Simulation summary

hybrid DFT (HSE06) run on MgZr2Ti (P4/mmm) finished: volume = 21.7 Å3/atom
v2-sregTM run on ZnGePAs (R3m) finished: electronic density of states near the Fermi level (within about 0.2 eV) = 0.055 states/eV per atom
PET-MAD-S 1.6 (machine-learned potential) run on Mg3CuS3Se (Cm), on the lattice of Mg3CdS3Se finished: wavenumber of the lowest-lying optical phonon at the Brillouin zone centre (negative if imaginary) = 74.71 1/cm
MACE-MPA-0 (machine-learned potential) run on Cd4SSeTe2 (P3m1) finished: wavenumber of the lowest-lying optical phonon at the Brillouin zone centre (negative if imaginary) = 23.25 1/cm
DFT (PBEsol) run on Ga2O3 (Pbcn) (remark: without LO-TO splitting) finished: highest Γ-point phonon frequency = 708 1/cm; vs expt.: Ga2O3 (monoclinic beta, C2/m): highest zone-centre phonon = 766.9 cm⁻¹ (single crystal, 293 K, polarized micro-Raman)
HISS run on T′-La2CuO4, under biaxial strain of +1% in the (110) plane finished: volume = 14.4 Å3/atom; vs expt.: unstrained La2CuO4 (Cmce): volume = 13.63 Å³/atom (diffraction)
SevenNet-l3i5 (machine-learned potential) run on ScTlSSe (P-6m2) finished: formation energy = -1.32 eV atom⁻¹
DFT-LDA run on Sc4PSe3 (Pm-3m) (remark: doubtful) finished: electronic density of states near the Fermi level (within about 0.2 eV) = 0.461 states/eV per atom
v2-sregTM run on VRuIrGa (F-43m), at 1.5 gigapascals finished: theoretical bandgap energy = 0.00 eV
DFT (PBEsol) run on Mg4VPAs6 (Cm) finished: volume = 24.5 Å3/atom
DFT (r2SCAN) run on RbK2TlBr4 (P2/m), under biaxial strain of +2.4% in the (001) plane finished: volume = 38.4 Å3/atom
DFT (r2SCAN) run on BaGa2Se4 (I4/m) finished: wavenumber of the lowest-lying optical phonon at the Brillouin zone centre (negative if imaginary) = -52.87 1/cm
SevenNet-l3i5 (machine-learned potential) run on Mg5NbO6 (C2/m) finished: formation energy = -2.33 eV atom⁻¹
r2SCAN+D3(BJ) run on LaYO2F2 (P4mm) finished: volume = 14.6 Å3/atom
DFT (r2SCAN) run on KYRuH6 (F-43m) (remark: doubtful) finished: directionally averaged hole effective mass (harmonic mean) = 5.788 m0
BEEF-vdW run on ScAuTe2 (R-3m) finished: average electron effective mass = 0.26 m0
DFT (r2SCAN) run on Ca2VO3 (Immm), uniaxial strain ε = +1.6% along [010] finished: net magnetic moment μ = 0.00 Bohr magnetons per atom
DFT (r2SCAN) run on Ag2ZnSnSe3S (Cm) finished: volume = 25.4 Å3/atom
DFT (r2SCAN) run on Cs3Au2I (Immm), uniaxial strain ε = -3% along [001] finished: wavenumber of the lowest-lying optical phonon at the Brillouin zone centre (negative if imaginary) = 24.54 1/cm
optPBE-vdW run on RuPt2Ag (P4/mmm) finished: volume = 15.8 Å3/atom
HSE06+D3 run on TiP2O6F2 (P-3m1), under biaxial strain of -1.5% in the (0001) plane finished: wavenumber of the lowest-lying optical phonon at the Brillouin zone centre (negative if imaginary) = -100.0 1/cm
HSE06+D3(BJ) run on Pt2TeS3 (P-3m1) (remark: doubtful: it relaxed to a cell whose proportions differ from the given one's by over 8%) finished: elastic stiffness c33 = 42.32 GPa, elastic stiffness c44 = 48.88 GPa, Γ-point frequency of the computational cell's topmost phonon branch = 363.8 1/cm, mixing enthalpy with respect to P-3m1 PtS2 and P-3m1 PtTe2 = 46.44 meV/atom, νH = 0.217
PET-OMat-S (machine-learned potential) run on W3IrPt2 (P4/mmm) finished: VRH shear modulus G = 152.1 GPa, Hill Young's modulus EH = 388.8 GPa, elastic stiffness c11 = 575.9 GPa, elastic stiffness c12 = 96.73 GPa, elastic stiffness c13 = 200.6 GPa, elastic stiffness c33 = 479.4 GPa
HISS run on SrMgZn2Ga (Imm2) finished: theoretical bandgap energy = 0.00 eV
DFT-LDA run on MgLaCu2P2 (P-3m1) finished: formation energy = -0.77 eV atom⁻¹
hybrid DFT (HSE06) run on CaYLiS3 (C2/m) finished: ρ = 3.040 g/cc, avg. NN distance rNN = 2.641 Å, a = 16.75 Å, lattice parameter b = 3.863 Å, c-axis length = 8.087 Å, lattice parameter β (conventional cell) = 104.3 deg
MACE-MPA-0 (machine-learned potential) run on Ag2HfSe3 (Imm2) finished: VRH shear modulus G = 8.30 GPa, Hill Young's modulus EH = 23.17 GPa, νH = 0.395, polycrystalline longitudinal elastic wave velocity vl = 2.801 km s⁻¹, aggregate shear-wave velocity VS = 1.167 km s⁻¹, elastic Debye temperature θD = 128.4 K
DFT (PBEsol) run on BaSiS3 (C2/m) (remark: doubtful) finished: directionally averaged hole effective mass (harmonic mean) = 1.144 m0
DFT (r2SCAN) run on Cd6SSe2Te3 (P3m1) finished: average electron effective mass = 0.10 m0
DFT (r2SCAN) run on KMgRhH6 (F-43m) (remark: without LO-TO splitting) finished: highest Γ-point phonon frequency = 1952 1/cm
DFT (r2SCAN) run on tetragonal perovskite SrHfO3 finished: one-third of the trace of the high-frequency dielectric tensor = 4.084, n∞ (orientational average) = 2.021, birefringence n∥ − n⊥ relative to the optic axis = 0.027
DFT (PBEsol) run on Li2ZnSnS3Se (P1) finished: directionally averaged hole effective mass (harmonic mean) = 0.525 m0, VRH shear modulus G = 17.37 GPa, Hill Young's modulus EH = 45.54 GPa, νH = 0.311, polycrystalline longitudinal elastic wave velocity vl = 4.214 km s⁻¹